DFT results

When SnPd4Te5Se5 (P3m1) (-1.5% uniaxial strain along [1-100]) is calculated with r2SCAN+rVV10, the a-axis lattice constant is 3.906 Å, the lattice constant c is 26.08 Å, the crystal density is 7.526 g cm⁻³, the mean NN distance is 2.663 Å, the shortest Se–neighbor distance in the first coordination shell is 2.548 Å and the longest Se bond length in the first coordination shell is 2.591 Å.
When NaIn$_2$ (I4/mmm, No. 139) is calculated with MACE-MPA-0 (machine-learned potential), the compression modulus is 23 GPa.
When PbSb$_2$O$_6$ (P$\bar{3}$1m, No. 162) (biaxial ε$_∥$ = +1%, (11$\bar{2}$0) plane) is calculated with PBE+SOC, the calculated lowest direct band-gap energy E$_{dir}$ is 2.336 eV.
We ran MACE-MPA-0 (machine-learned potential) on Zr$_2$CB (P4/mmm, No. 123) (remark: without LO-TO splitting) and found that its highest-frequency Γ mode without LO–TO splitting is 477 cm-1.
We ran GGA-PBEsol on Ir2FeSn (Fm-3m) and found that its net magnetization is 0.90 μB/atom.
When CuIr$_2$S$_4$ (Fd$\bar{3}$m, No. 227) (same cell size and shape as CuCo$_2$S$_4$) is calculated with GGA-PBE, the mean NN distance is 2.203 Å and the average distance from the Ir site to its 6 nearest neighbors is 2.309 Å.
In experiments on unstrained Te (P3221), the band gap is 0.33 eV. When Te (Pm$\bar{3}$m, No. 221) (uniaxial [110] strain of -2%) is calculated with r²SCAN, the calculated electronic band gap is 0.00 eV.
We ran PW91 on GeSiO$_4$ (P2$_1$/c, No. 14) (uniaxial [010] strain of +1%) (remark: doubtful: the differences between the cells may be largely numerical noise or rounding) and found that its directionally averaged hole effective mass (harmonic mean) is 1.312 m_e.
When GaHF (F-43m) (at 12 GPa) is calculated with DFT-LDA, the D(E) averaged from about 0.2 eV below to about 0.2 eV above E$_F$ is 0.509 states/eV per atom and the mean Fermi speed is 3.264 10⁵ m/s.
We ran r²SCAN on W7Mo (C2/m) (-2.4% biaxial strain in the (001) plane) and found that its D(E) averaged from about 0.2 eV below to about 0.2 eV above E$_F$ is 0.437 states/eV per atom and its mean in-plane stress (negative in compression) is -14.38 GPa.
When Mn$_2$SeTe (P$\bar{4}$m2, No. 115) is calculated with HSE03 (remark: not the ground state), the largest local spin magnetic moment μ$_{spin}$ is 4.537 μ_B.
When hexagonal close-packed Mg (uniaxial [11$\bar{2}$0] strain of +1.5%) is calculated with MACE-MPA-0 (machine-learned potential), the lowest ω$_{opt}$(Γ) (< 0 if imaginary) is 118.0 cm-1.
When ZnSnBi2 (R3m) is calculated with PET-OMat-S (machine-learned potential), the enthalpy of formation is 0.11 eV per atom.
We ran HSE06@PBE on Sr$_2$PdO$_3$ (Immm, No. 71) (uniaxial [001] strain of +1%) and found that its calculated electronic band gap is 1.89 eV.
We ran r²SCAN on ZrOs$_2$ (P6$_3$/mmc, No. 194) (biaxial ε$_∥$ = +1.2%, (0001) plane) and found that its out-of-plane strain ε$_⊥$ for the (0001) orientation is -1.183 %.
When LaYAlGaO$_6$ (R3, No. 146) (biaxial ε$_∥$ = -3%, (0001) plane) is calculated with GGA-PBE, the cell volume per atom is 10.9 A^3/atom.
We ran rev-vdW-DF2 on ZrTiGe$_2$ (R$\bar{3}$m, No. 166) (uniaxial [0001] strain of -0.8%) (remark: doubtful) and found that its mean Fermi speed is 3.735 10⁵ m/s.
Experimentally, SiO2 (P63/mmc) has a volume of 15.23 Å³/atom (diffraction). When β-tridymite SiO$_2$ is calculated with Vashishta (force field), the cell volume per atom is 17.1 A^3/atom.
We ran PET-MAD-S 1.6 (machine-learned potential) on SnSi2 (Imm2) and found that its lowest ω$_{opt}$(Γ) (< 0 if imaginary) is 75.46 cm-1.
When Pb2SnTiO6 (Pmm2) is calculated with GGA-PBEsol, the lowest ω$_{opt}$(Γ) (< 0 if imaginary) is -32.35 cm-1.
We ran GGA-PBEsol on Cu$_4$BiAs (P4mm, No. 99) and found that its crystal density is 9.595 g cm⁻³, its mean NN distance is 2.522 Å, its a-axis lattice constant is 3.912 Å, its lattice constant c is 6.084 Å and its average distance from the Bi site to its 9 nearest neighbors is 2.769 Å.
We ran GGA-PBEsol on NaAgIBr (R3m) and found that its lowest ω$_{opt}$(Γ) (< 0 if imaginary) is 43.60 cm-1, its ⟨ε$_∞$⟩ is 4.609 and its orientationally averaged refractive index in the long-wavelength limit is 2.147.
When a nanosheet of WSeTe (+1% in-plane biaxial strain) is calculated with Stillinger-Weber (force field), the E$_{strain}$ is 2.608 meV/atom and the mean in-plane 2D stress (positive = tensile) is 1.215 N/m.
We ran r²SCAN on niggliite (PtSn) (uniaxial [11$\bar{2}$0] strain of -2%) and found that its electronic DOS g(E$_F$) is 0.364 states/eV per atom and its mean Fermi speed is 10.22 10⁵ m/s.